Zn4Mg4S5Se3 [P3m1, trigonal] | DD-RSH-CAM | theoretical max. energy gap near EF 3.727 eV | theoretical E_LUMO − E_HOMO 3.727 eV
ordered Sr0.8Ca0.2O [I4/m, tetragonal] | HSE06 hybrid DFT | theoretical max. energy gap near EF 4.884 eV | theoretical E_LUMO − E_HOMO 4.884 eV
BaNi2As2O8 [R-3], Ir substituting for As, 1 in 8 | RS-DDH | theoretical max. energy gap near EF 3.151 eV | theoretical E_LUMO − E_HOMO 3.151 eV | total spin magnetic moment of the cell 16 μB | largest on-site spin moment 1.754 μB
Al5In2Sb7 [I-4m2, tetragonal], silicon incorporated on the aluminum sublattice (site 3 of 3), on 1 of 10 sublattice sites | HSE06 hybrid DFT | theoretical max. energy gap near EF 0.763 eV | theoretical E_LUMO − E_HOMO 0.000 eV
Na3AlF6 [P21/c], In substituting for Al, 1 in 4 | HSE06 hybrid DFT | theoretical max. energy gap near EF 8.281 eV | theoretical E_LUMO − E_HOMO 8.281 eV
Al3InN3P [Pm, monoclinic] | M06-SX | theoretical max. energy gap near EF 0.875 eV | theoretical E_LUMO − E_HOMO 0.875 eV
CdHgMgTe3 [P3m1, trigonal] | DFT (PBEsol) | theoretical max. energy gap near EF 0.296 eV | theoretical E_LUMO − E_HOMO 0.296 eV
Zn5CdS6 [Cm, monoclinic], neutral vacant zinc site (site 4 of 5), cell size N_atoms = 24 | DFT (PBEsol) (remark: doubtful: the moment doesn't fit the electron count, so bands are partly filled on this k-mesh) | theoretical max. energy gap near EF 1.880 eV | theoretical E_LUMO − E_HOMO 0.000 eV
GaIn5P3As3 [Pm, monoclinic], neutral gallium antisite on the indium site (site 5 of 5), cell size N_atoms = 24 | HSE06 hybrid DFT | theoretical max. energy gap near EF 0.680 eV | theoretical E_LUMO − E_HOMO 0.680 eV
MgLiFrTe2 [I-4m2, tetragonal] | DD-r2SCANH | theoretical max. energy gap near EF 3.955 eV | theoretical E_LUMO − E_HOMO 3.955 eV
wurtz-stannite ZnCu2SiS4, bromine incorporated on the sulfur sublattice (site 1 of 3), on 1 of 16 sublattice sites | B1WC | theoretical max. energy gap near EF 1.192 eV | theoretical E_LUMO − E_HOMO 1.192 eV | total spin magnetic moment of the cell 1 μB | largest on-site spin moment 0.253 μB [measured: undoped ZnCu2SiS4 (orthorhombic, wurtzite-derived, Pmn21): band gap = 3.04 eV]
Cu2BaO2 [I4_1/amd, tetragonal], mercury incorporated on the copper sublattice, on 1 of 12 sublattice sites | HISS | theoretical max. energy gap near EF 1.345 eV | theoretical E_LUMO − E_HOMO 1.345 eV | total spin magnetic moment of the cell 1 μB | largest on-site spin moment 0.210 μB
BaSi2 [P4332], Pd substituting for Si, 1 in 16 | HSE06 hybrid DFT | theoretical max. energy gap near EF 0.271 eV | theoretical E_LUMO − E_HOMO 0.000 eV [measured: undoped BaSi2 (Pnma): band gap = 1.3 eV]
ScAgSe2 [R3m], S substituting for Se (6-fold site), 1 in 14 | HSE06 hybrid DFT | theoretical max. energy gap near EF 1.791 eV | theoretical E_LUMO − E_HOMO 1.791 eV
Pb2K2Ge2O7 [P-3, trigonal] | WC | theoretical max. energy gap near EF 3.115 eV | theoretical E_LUMO − E_HOMO 3.115 eV
AgNCO [Cmcm] | DD-r2SCANH | theoretical max. energy gap near EF 4.232 eV | theoretical E_LUMO − E_HOMO 4.232 eV [measured: optical gap = 4.0 eV (optical)]